Computed values

When Zr4O2SbS [P-6m2] is calculated with HSE, the energy of formation is -1.68 eV/atom. We ran PBEsol+D3 on AlIn4CuTe8 [P-42m] and found that its mean electron mass is 0.12 m_e. We ran HSE on PdTa [R-3m] and found that its calculated band gap is 0.00 eV. We ran TPSSh on silver cyanide [R3m] and found that its calculated band gap is 4.25 eV. We ran GGA-PBEsol on CuLi2Cl3 [I4/mmm] and found that its energy of formation is -1.34 eV/atom. When Ga12Cr [Im-3] is calculated with SevenNet-l3i5 (machine-learned potential), the lowest optical phonon at the zone centre (negative if imaginary) is 55.57 cm⁻¹. When Co3Rh [P-6m2] (uniaxially strained by -1% along [0001]) is calculated with DFT-LDA, the net moment is 1.27 μB/atom. When AgScSe2 [P-3m1] is calculated with mBEEF, the mean electron mass is 0.72 m_e. When Al6Ni5 [Immm] ((001) in-plane biaxial strain of +1%) is calculated with PET-OMat-S (machine-learned potential), the volume is 13.0 Å³/atom. When PtSc6Se2 [P-62m] is calculated with DFT-LDA, the density of states within about 0.2 eV of the Fermi level is 1.225 states/eV per atom. We ran PBEsol+D3(BJ) on AlAgSiS4 [I-4] and found that its hole mass (harmonic mean over directions) is 1.452 m_e. We ran OFR2 on CrW2HfN2 [P4mm] and found that its volume is 11.7 Å³/atom. When Co3Y [R-3m] is calculated with SCAN, the density of states within about 0.4 eV of the Fermi level is 0.817 states/eV per atom, the spin polarisation near the Fermi level is -52.02 % and the largest spin moment on one atom is 1.762 μB. In the lab, Co3Y (R-3m) shows an ordered moment of 0.55 μB (single crystal, for Co, polarised neutron diffraction). When PtV3 [Pm-3m] is calculated with r²SCAN, the volume is 13.8 Å³/atom. When it is measured, the volume is 15.04 Å³/atom (diffraction). When FeGe2 [I4/mcm] is calculated with PBEsol+DMFT, the largest lasting moment of a d shell in the paramagnet is 0.937 μB, the largest instantaneous moment of a d shell is 1.901 μB and the mass enhancement of the quasiparticles is 2.622. We ran vdW-DF-cx on ZnSnS2 [P6_3mc] and found that its mean electron mass is 0.46 m_e. When Ga2Au2ScMg2 [R-3m] is calculated with EV93, the density of states within about 0.2 eV of the Fermi level is 0.345 states/eV per atom. We ran SevenNet-0 (machine-learned potential) on BiBaSe2F [P4/nmm] (uniaxially strained by +0.5% along [110]) and found that its energy relative to the unstrained cell is 0.127 meV/atom and its uniaxial stress, positive in tension is 0.292 GPa. When Pb4MgS3Se2 [I4mm] (+4.5% shear strain between [100] and [001]) is calculated with r²SCAN+rVV10 (remark: doubtful: the cells may differ in a second way, such as a distortion that only some of them made, so their differences needn't come from the stated change), the mean electron mass is 0.34 m_e. When BiInAu2Sn [P3m1] is calculated with HISS, the density of states within about 0.2 eV of the Fermi level is 0.286 states/eV per atom. When CFN [Imm2] is calculated with DFT-LDA, the calculated band gap is 6.28 eV. We ran GGA-PBEsol on TlInF6 [R-3] (remark: doubtful) and found that its hole mass (harmonic mean over directions) is 2.251 m_e. When Zn2Cr4CAs [P-3m1] is calculated with r²SCAN (remark: doubtful), the energy of formation is 0.18 eV/atom. When Cr5MgS8 [F-43m] is calculated with MACE-MPA-0 (machine-learned potential) (remark: without LO-TO splitting), the top optical phonon is 353 cm-1. We ran vdW-DF2 on Ir2PtNi [P4/mmm] (remark: doubtful: it includes the strain energy of another functional's geometry) and found that its energy relative to the I-4m2 structure is 53.18 meV/atom. We ran HSE on FeLu2LiO6 [R-3] (++− spin pattern) and found that its largest spin moment on one atom is 2.650 μB and its energy relative to the parallel start is -4.498 meV per Fe atom. We ran GGA-PBEsol on MnCdTe2 [R3m] (remark: not the ground state; without LO-TO splitting) and found that its top optical phonon is 187 cm-1. When Cd2Ge3O8 [C2/m] (+2.4% uniaxial strain along [100]) is calculated with GGA-PBEsol, the calculated band gap is 1.61 eV. We ran r²SCAN on AgPSe [Pnma] (+0.8% biaxial strain in the (001) plane) and found that its volume is 22.9 Å³/atom. When Cr2LuYO8 [I-4m2] (in the ferromagnetic phase) is calculated with GGA-PBEsol, the density of states within about 0.4 eV of the Fermi level is 0.413 states/eV per atom, the spin polarisation near the Fermi level is 93.29 % and the largest spin moment on one atom is 0.902 μB. When Al5Ni2Ti [I4/mmm] is calculated with BLYP, the density of states within about 0.2 eV of the Fermi level is 0.328 states/eV per atom. When TiNiAgAl [F-43m] is calculated with HSE12, the density of states within about 0.2 eV of the Fermi level is 0.319 states/eV per atom and the mean Fermi velocity is 3.777 10⁵ m/s.